The (010) facet of ordered Hf0.5Ti0.5N (#59) (film 6.6 angstroms in thickness) was studied in DFT-PBE, where its work function equals 2.3 eV.
Within DFT-r2SCAN, the (100) facet of orthorhombic PdSn (film 12.3 angstroms in thickness) is found to have a work function of 4.5 eV.
Experiment gives TiSi2 (Fddd) a work function of 3.95 eV. Within DFT-r2SCAN, the (001) surface of C49 TiSi2 (Cmcm) (5.3 Å film) is found to have a work function of 4.5 eV.
Within revPBE, a film, in (001) orientation, of tantalum disilicide (TaSi2) (around 9 Å in thickness) is found to have a work function of 4.2 eV.
In experiments on TaN (phase not stated), the work function is 4.3 eV (film, approximate, gate metal). Within DFT-PBE, the (10-10) facet of ε-tantalum(III) nitride (#189) (film 12.0 angstroms in thickness) is found to have a work function of 4.4 eV.
Experiment gives HfC (Fm-3m) a work function of 4.63 eV. Within DFT-PBE, the (001) facet of rocksalt hafnium(IV) carbide (film 11.6 angstroms in thickness) is found to have a work function of 4.2 eV.
The (100) facet of rutile iridium(IV) oxide (film 11.2 angstroms in thickness) was studied in DFT-PBEsol, where its work function equals 6.2 eV.
Within RPBE, the (110) facet of Sr-Hg compound SrHg (#221) (film 5.7 angstroms in thickness) is found to have a work function of 0.9 eV.
Within DFT-PBE, the (100) facet of ordered Hf0.5Ti0.5GeSi (#5) (film 8.7 angstroms in thickness) is found to have a work function of 4.1 eV.
Within DFT-PBE, the (11-20) facet of Ru-Cu-Al compound RuCuAl4 (#166) (film 4.1 angstroms in thickness) is found to have a work function of 4.3 eV.
The (100) surface of HfNi2GaAs (I4mm) (7.6 Å film) was studied in DFT-PBE, where its work function equals 4.0 eV.
Within DFT-PBE, the (010) facet of iron diantimonide (FeSb2) (#58) (film 13.0 angstroms in thickness) is found to have a work function of 4.7 eV.
The (11-20) facet of HfZrNbN3 (hafnium zirconium niobium nitride) (#156) (film 9.6 angstroms in thickness) was studied in DFT-PBE, where its work function equals 3.2 eV.
Within DFT-PBE, the (010) facet of Mn-Fe-Co compound MnFe2Co (#44) (film 6.0 angstroms in thickness) is found to have a work function of 4.7 eV.
The (100) facet of NbW2Si6 (niobium tungsten silicide) (#12) (film 16.0 angstroms in thickness) was studied in DFT-PBE, where its work function equals 4.3 eV.
A (010) film of Sc2In3AlN6 (about 10 Å thick (on the ordered crystal's own axes), with P for the outermost N) was studied in HSE03 (remark: doubtful), where its work function equals 4.5 eV.